DFT results

When CdPd15Si8 in Cm is calculated with SCAN, the N(E) within ~0.4 eV of EF is 0.226 states/eV per atom.
When HfSe₄W in P1, no. 1 is calculated with rev-vdW-DF2, the atomic volume is 22.2 Å³/atom.
When the (11-20) surface of CGeSi₂ in P3m1, no. 156 (8.7 Å film) is calculated with DFT-PBE, the ⟨dNN⟩ is 2.068 Å, the film thickness (nucleus to nucleus) is 8.726 Å and the closest atom–atom distance is 1.784 Å.
When AsIn₃Sb₂ in Imm2, no. 44 is calculated with PET-OMat-S (machine-learned potential), the atomic volume is 34.1 Å³/atom.
We ran DFT-PBEsol on Si₂SrTi in Pmc2₁, no. 26 and found that its N(E) within ~0.4 eV of EF is 0.809 states/eV per atom.
We ran DFT-PBEsol on the (010) surface of AlGaInP₃ in Imm2, no. 44 (5.9 Å film) and found that its electron affinity (EA) is 5.00 eV.
We ran PET-OMAD-S (machine-learned potential) on CdPbSeTe in R3m, no. 160 and found that its Hill shear modulus is 21.26 GPa, its E_Hill is 55.87 GPa, its elastic stiffness constant C11 is 75.74 GPa, its elastic stiffness constant C12 is 35.09 GPa, its elastic stiffness constant C13 is 38.37 GPa and its elastic stiffness constant C33 is 74.72 GPa.
When the (11-20) surface of MoRu in P-6m2 (8.2 Å film) is calculated with DFT-PBE, the N(E) within ~0.2 eV of EF is 0.973 states/eV per atom.
We ran rev-vdW-DF2 on a two-dimensional structure of Bi₃Ge₂SbTe₈ in Pm, no. 6 (1 layer) and found that its enthalpy of formation is -0.12 eV atom⁻¹.
We ran DFT-PBEsol on β-As₂BaZn₂ in I4/mmm, no. 139 and found that its atomic volume is 22.2 Å³/atom. In the lab, As2BaZn2 (Pnma) shows a volume of 23.19 Å³/atom (diffraction).
When a neutral O vacancy in zincblende CdO (32-atom cell, O-rich) is calculated with DFT-PBE, the ΔEf is 2.36 eV.
We ran DFT-PBE on a substitutional Sb impurity at the Si site (next to 4 Si) in ordered Si₀.₅Ge₀.₅ in P-3m1, no. 164 (1 in 16) and found that its calculated highest occupied to lowest unoccupied eigenvalue gap is 0.000 eV.
We ran AM05 on the (010) surface of Ga3AlAs4 in Cm (8.2 Å film) and found that its electron affinity (EA) is 3.79 eV.
We ran DFT-PBE on Ga substituting for Ge (next to 1 Au, 3 Pt and 6 Zn) in PtAuZn2Ge2 in R3m (1 in 8) and found that its N(E) within ~0.4 eV of EF is 0.379 states/eV per atom.
When N₃NbTi₂ in P-3m1, no. 164 is calculated with MACE-MPA-0 (machine-learned potential) (remark: without LO-TO splitting), the highest Γ-point phonon frequency is 551 cm-1.
When a slab model of the (001) surface of Al (about 10 Å thick, with Ag for the outermost Al) is calculated with PBEsol+SOC (remark: doubtful), the N(E) within ~0.2 eV of EF is 0.465 states/eV per atom.
We ran DFT-r2SCAN on the (11-20) surface of InAlP2 in R3m (4.0 Å film) and found that its calculated Eg (direct) is 2.516 eV. Experimentally, In0.5Al0.5P (zincblende random alloy, F-43m) has a smallest direct gap of 2.6 eV (film, low-temperature optical absorption).
We ran PET-OMat-S (machine-learned potential) on the (110) surface of RuNiGaAl in P4mm (6.3 Å film) and found that its surface formation energy is 1.60 J m-2.
We ran PET-OMAD-S+D3(BJ) (machine-learned potential) on a neutral Se vacancy (site 2 of 3) in ordered In₀.₇₅Ga₀.₂₅Se₀.₇₅S₀.₂₅ in P3m1, no. 156 (32-atom cell, from the pure elements) and found that its ΔEf is 2.06 eV.
When the (110) surface of Si₆TaVW in I4mm, no. 107 (4.5 Å film) is calculated with DFT-PBEsol, the N(E) within ~0.2 eV of EF is 0.663 states/eV per atom.
We ran SevenNet-0 (machine-learned potential) on GeO₆Si₂ in C222, no. 21 (remark: doubtful: the cell and its end members may not have kept one structure) and found that its energy of mixing ΔE_mix (reference states: SiO₂ and GeO₂, both in space group P6222) is 4.867 meV per atom.
When a neutral Al vacancy (site 4 of 5) in Al₅GaSb₆ in Pm, no. 6 (24-atom cell) is calculated with PBE+D3, the calculated largest energy gap near the Fermi level is 0.681 eV and the calculated highest occupied to lowest unoccupied eigenvalue gap is 0.000 eV.
When a two-dimensional structure of BiSbTe₃ in R3m, no. 160 (3 layers) is calculated with optB86b-vdW (remark: doubtful), the electron affinity (EA) is 4.51 eV.
When the (0001) surface of alpha-quartz BeF₂ (10.4 Å film) is calculated with DFT-r2SCAN, the surface formation energy is 0.95 J m-2.
When neutral Mo on the Cr site in C₂CrMo in P6₃/mmc, no. 194 (32-atom cell, from the pure elements) is calculated with DFT-PBEsol, the ΔEf is -0.01 eV.
When a substitutional Lu impurity at the Y site in C15 Al₂Y (1 in 8) is calculated with DFT-r2SCAN, the substitution energy E_sub is 0.17 eV.
We ran DFT-r2SCAN on C15 Al₂La and found that its N(E) within ~0.4 eV of EF is 0.525 states/eV per atom.
When a two-dimensional structure of GeS₂Sb₂Te₂ in R3m, no. 160 (2 layers) is calculated with rVV10, the ⟨dNN⟩ is 2.837 Å, the thickness excluding van der Waals radii is 24.35 Å and the average interlayer spacing is 13.45 Å.
We ran HSE06@PBE on LaNb₂O₈Y in C2, no. 5 and found that its calculated band gap is 5.54 eV.
We ran MACE-MPA-0 (machine-learned potential) on a neutral Al vacancy (14-fold site) in Al₈Cu₄Lu in Immm, no. 71 (26-atom cell, from the pure elements) and found that its ΔEf is 0.92 eV.
When the (11-20) surface of ordered Sc₀.₅Al₀.₅N in P3m1, no. 156 (10.0 Å film) is calculated with SCAN, the ionisation energy is 4.42 eV.
When a two-dimensional structure of MoReS₄ in Cm, no. 8 (1 layer) is calculated with DFT (LDA) (remark: doubtful: it includes the strain energy of another functional's geometry), the enthalpy of formation is -0.74 eV atom⁻¹.